Computed values

Crystal	Symmetry	Case	experimental value	Method	Remark	Result
Pd₂Ni	I4/mmm	+1% uniaxial strain along [001]	-	DFT-r2SCAN	-	density of states N(E) averaged over approximately EF ± 0.2 eV 0.902 states/eV per atom; mean carrier speed at the Fermi energy 4.026 10⁵ m/s; DOS spin polarization near EF -72.12 %; highest spin moment of any atom 1.066 Bohr magnetons; strain energy Es 0.544 meV/atom; uniaxial stress (tension positive) 1.055 GPa
Cu2ZnSnS4	I-4	+1.2% biaxial strain in the (001) plane	-	DFT-HSE06	-	calculated smallest valence-to-conduction band gap at the same k-point 1.250 eV
Be₃CdSe₂Te₂	Fmm2	-	-	SG4	-	cell volume per atom 21.8 Å³/atom
Zr₂VAl₃	R-3m	-2.4% uniaxial strain along [0001]	-	DFT (LDA)	-	density of states N(E) averaged over approximately EF ± 0.2 eV 1.039 states/eV per atom; highest spin moment of any atom 0.000 Bohr magnetons
BaBiO₃	R3	-	-	DFT-PBEsol	-	lowest q = 0 optical phonon frequency ν_opt (minus sign if imaginary) 89.64 cm⁻¹
CaNiZn₄	P-6m2	on the lattice of CaNiCu4	-	DFT-r2SCAN	-	room-temperature resistivity 13.2 μΩ cm
Sr₃Ti₂ZrO₉	P-3m1	-	-	rigid-ion Morse (force field)	without LO-TO splitting	top zone-centre optical mode 899 cm⁻¹
Ti2NbGeSi5	C2	-	-	DFT-PBEsol	-	formation enthalpy -0.63 eV per atom
ZrBiSe	Immm	on the lattice of ZrSbSe	-	DFT-r2SCAN	without LO-TO splitting	top zone-centre optical mode 233 cm⁻¹
Cu₂Al₂S₃Te	C2	+0.75% biaxial strain in the (100) plane	-	DFT-PBEsol	doubtful	mean electronic dielectric constant ε∞ 7.929; directionally averaged long-wavelength refractive index 2.816
La₂NiIr	Cm	-	-	DFT-HSE06	-	calculated Eg 0.00 eV
Cu₂HgGeS₂Te₂	C2	-	-	optB88-vdW	-	calculated Eg 0.00 eV
RbNaS	P-6m2	-	-	MACE-MPA-0 (machine-learned potential)	-	elastic constant C44 6.43 GPa; νH 0.303; polycrystalline longitudinal elastic wave velocity vl 3.592 km/s; transverse elastic wave velocity in the polycrystal 1.909 km/s; elastic Debye temperature θD 203.2 K
HfCu₄Pt	F-43m	-	-	DFT-PBEsol	-	cell volume per atom 13.1 Å³/atom
NbTiSi	P-62m	-	-	DFT-PBEsol	doubtful	room-temperature resistivity 101.3 μΩ cm
In4Al2AsSb5	P3m1	+2% biaxial strain in the (0001) plane	-	DFT-HSE06	-	calculated smallest valence-to-conduction band gap at the same k-point 0.267 eV; strain energy Es 8.398 meV/atom; ⟨σ∥⟩ (tension positive) 2.048 GPa
KNa2MgH5	Immm	-	-	DFT-r2SCAN	-	direction-averaged hole mass mh (harmonic mean) 1.064 m₀
InGa₂Al₂As₅	I-4m2	-	-	DFT-HSE06	-	calculated Eg 1.47 eV
K₂Ag₂ThS₄	C2/m	-1.6% uniaxial strain along [100]	-	DFT-r2SCAN	-	strain energy Es 1.441 meV/atom; uniaxial stress (tension positive) -1.140 GPa
NaMg₂AlS₄	I-42m	-2.4% biaxial strain in the (100) plane	-	HSE06+BSE	-	n(589 nm) with excitonic effects 2.252
Cd₅ZnS₅Te	Cm	-	-	DFT-HSE06	-	conduction-band effective mass 0.13 m₀
MnFe₂Co₃	P4/mmm	-	-	DFT-HSE06	without LO-TO splitting	top zone-centre optical mode 307 cm⁻¹
NiAs-type NbS	-	-1% uniaxial strain along [1-100]	-	DFT-HSE06	-	density of states N(E) averaged over approximately EF ± 0.2 eV 0.545 states/eV per atom; mean carrier speed at the Fermi energy 6.650 10⁵ m/s; strain energy Es 0.915 meV/atom; uniaxial stress (tension positive) -2.126 GPa
Mg2ZnN2	I4/mmm	-	-	DFT-r2SCAN	-	lattice constant a 3.121 angstrom; unit cell dimension c 12.16 angstrom; ρ_calc 3.983 g/cm3; average nearest-neighbor distance 1.960 angstrom; minimum first-shell coordination distance d_min of Zn 1.833 angstrom; maximum distance from Zn to its first-shell neighbors 1.833 angstrom
hexagonal WSi2	P6222	+1% biaxial strain in the (10-10) plane	WSi2 (I4/mmm): highest zone-centre phonon = 450 cm⁻¹ (film, Raman scattering)	DFT-PBEsol	without LO-TO splitting	top zone-centre optical mode 412 cm⁻¹
chalcopyrite AgGaTe₂	-	+3% biaxial strain in the (110) plane	-	rev-vdW-DF2	without LO-TO splitting	top zone-centre optical mode 194 cm⁻¹
Ta₃TiCo₂	Fmm2	-	-	DFT-HSE06	-	density of states N(E) averaged over approximately EF ± 0.4 eV 0.652 states/eV per atom
La2Y2O	P4/mmm	-	-	LDA (VWN)	-	calculated Eg 0.00 eV
BaCaZn	I4mm	-	-	rMS-RPBEl	-	density of states N(E) averaged over approximately EF ± 0.2 eV 0.980 states/eV per atom; mean carrier speed at the Fermi energy 3.538 10⁵ m/s
B₄P₃Sb	Amm2	+0.75% uniaxial strain along [100]	-	PET-OMat-S (machine-learned potential)	-	strain energy Es 0.618 meV/atom; uniaxial stress (tension positive) 1.968 GPa
PdAuZn	I4mm	+2.25% biaxial strain in the (001) plane	-	DFT-r2SCAN	-	lattice strain perpendicular to the (001) planes -4.130 %
BaRh₂In	R-3m	-	-	DFT-HSE06	-	formation enthalpy -0.46 eV per atom